First-principles data

zinc-blende ZnS (space group F-43m); PET-OMat-S (machine-learned potential); shear modulus (VRH average) 33.59 GPa; E_Hill 86.77 GPa; c11 97.06 GPa; c12 55.66 GPa; c44 46.46 GPa; ν_VRH 0.292; vs expt.: shear modulus 31.5 GPa (cubic), Young's modulus 74 GPa (polycrystal, CVD, treated at high temperature and pressure), C11 104 GPa (cubic, single crystal), C12 65 GPa (sphalerite, single crystal, 298 K), C44 46.2 GPa (cubic ZnS structure), Poisson's ratio 0.318 (isotropic average of measured elastic constants)